Simulation summary

Formula  Space group  Case  Theory  Result  experiment
hexagonal CaMg2  P6_3/mmc, hexagonal  -  GGA-PBEsol  mass density 1.778 g/cm³; mean distance to the closest neighbouring atom 3.225 Å; ⟨d⟩ from the Ca site to its 16 NNs 3.653 Å  -
zinc blende GaSb  -  -1.2% isotropic strain within the (001) plane  GGA-PBEsol  mass density 5.651 g/cm³; mean distance to the closest neighbouring atom 2.634 Å; shortest Sb–X distance (X in the first shell) 2.634 Å; longest Sb–X distance (X = first-shell neighbor) 2.634 Å; lattice strain Δd/d_0 of the (001) planes 1.013 %  unstrained GaSb (F-43m): density 5.61 g/cm³ (300 K)
L12 Pt3Sn  -  +1% isotropic strain within the (001) plane  r²SCAN  mass density 17.80 g/cm³; mean distance to the closest neighbouring atom 2.843 Å; shortest Sn–X distance (X in the first shell) 2.843 Å; longest Sn–X distance (X = first-shell neighbor) 2.875 Å; lattice strain Δd/d_0 of the (001) planes -1.253 %  -
trigonal NbTi2C3  P-3m1, trigonal  -  GGA-PBEsol  mass density 6.045 g/cm³; mean distance to the closest neighbouring atom 2.168 Å; unit-cell edge length a 3.080 Å; length of lattice vector c 7.513 Å; ⟨d⟩ from the Nb site to its 6 NNs 2.200 Å  -
antifluorite Li2Se  Fm-3m  -  GGA-PBEsol  mass density 2.933 g/cm³; mean distance to the closest neighbouring atom 2.575 Å; unit-cell edge length a 5.947 Å; ⟨d⟩ from the Se site to its 8 NNs 2.575 Å  density 2.91 g/cm³, a = 6.01 Å (cF12)
CsCl-type TiRu  -  -  GGA-PBEsol  mass density 8.751 g/cm³; mean distance to the closest neighbouring atom 2.638 Å; unit-cell edge length a 3.046 Å; ⟨d⟩ from the Ti site to its 8 NNs 2.638 Å  a = 3.067 Å (diffraction)
TiTaGe2  P4/mmm  -  GGA-PBEsol  mass density 9.025 g/cm³; mean distance to the closest neighbouring atom 2.578 Å; unit-cell edge length a 3.654 Å; length of lattice vector c 5.156 Å; ⟨d⟩ from the Ge site to its 6 NNs 2.582 Å  -
tetragonal CaCo2Ge2  I4/mmm, tetragonal  -  GGA-PBEsol  mass density 6.432 g/cm³; mean distance to the closest neighbouring atom 2.459 Å; unit-cell edge length a 3.916 Å; length of lattice vector c 10.21 Å; ⟨d⟩ from the Co site to its 4 NNs 2.305 Å  a = 4, c = 10.33 Å